Simulation summary

We ran HSE06 hybrid DFT on In2Al4As3P3 [P3m1, #156] (biaxially strained by +1.5% in the (0001) plane) and found that its CBM effective mass is 0.36 m_e.
We ran DFT-LDA on MnIn [P4/mmm] and found that its near-Fermi-level density of states (DOS, window half-width ≈ 0.2 eV) is 0.873 states/eV per atom, its average electron speed at the Fermi level is 3.648 10⁵ m/s, its near-EF spin polarization is -44.53 % and its maximum atom-resolved spin moment is 3.335 μ_B.
When Hf5Fe4Au [P4/mmm, #123] is calculated with MACE-MPA-0 (machine-learned potential), the formation enthalpy is -0.34 eV per atom.
As measured, CoB (Pnma) has a density of 7.25 g/cm³ (291 K). We ran r2SCAN meta-GGA on CoB (cobalt monoboride) [I4_1/amd, #141] and found that its lattice constant a is 2.929 angstrom, its c lattice constant is 14.25 angstrom, its calculated density is 7.578 g/cm^3, its average nearest-neighbor distance is 1.920 angstrom, its minimum distance from B to its nearest neighbors is 1.802 angstrom and its distance from B to its farthest first-shell neighbor is 1.802 angstrom.
We ran r2SCAN+SOC on ZrNbMo2Cr4C4 [I4mm, #107] (at a pressure of 5 GPa) and found that its near-Fermi-level density of states (DOS, window half-width ≈ 0.4 eV) is 0.589 states/eV per atom.
When Ba2HfZrF12 [C222] (+1% biaxial strain in the (100) plane) is calculated with DFT (PBEsol) (remark: doubtful), the CBM effective mass is 8.08 m_e.
Experimentally, IrSe2 (Pnma) has a volume of 19.35 Å³/atom (diffraction). We ran rev-vdW-DF2 on IrSe2 (iridium diselenide) [R-3m, #166] and found that its volume per atom is 21.4 Å³/atom.
We ran SevenNet-0 (machine-learned potential) on InAu2Al2P5 [C222_1, #20] and found that its bulk elastic modulus is 81 GPa.
We ran DFT (PBEsol) on Bi2RuAlO6 [R-3, #148] and found that its formation enthalpy is -1.59 eV per atom.
We ran DFT (PBEsol) on Hg2Mg6S7Se [P3m1] and found that its formation enthalpy is -1.08 eV per atom.
When Pd2Ni2GeSi [P4mm] is calculated with DFT (PBEsol), the near-Fermi-level density of states (DOS, window half-width ≈ 0.2 eV) is 0.153 states/eV per atom.
We ran PET-MAD-S 1.6 (machine-learned potential) on OsSn2 [I4/mcm, #140] (+1.5% strain applied along the [100] axis) and found that its volume per atom is 19.7 Å³/atom.